crystal & space group & system & theory & remark & formation energy [eV/atom] & observed \\
\hline
α-Bi$_{2}$Pd & C2/m & started as C2/m & PBE+D3(BJ) & - & -0.3 & - \\
gamma-TiCu & P4/nmm & - & SCAN & doubtful: it includes the strain energy of another functional's geometry & -0.2 & formation enthalpy -22.25 kJ/mol (calorimetry) \\
MgCu3S2Se2 & P3m1 & - & PET-MAD-S 1.6 (machine-learned potential) & - & -0.5 & - \\
Ba$_{2}$BiTaO$_{6}$ & P4/mmm & - & r2SCAN meta-GGA & doubtful: it includes the strain energy of another functional's geometry & -2.6 & - \\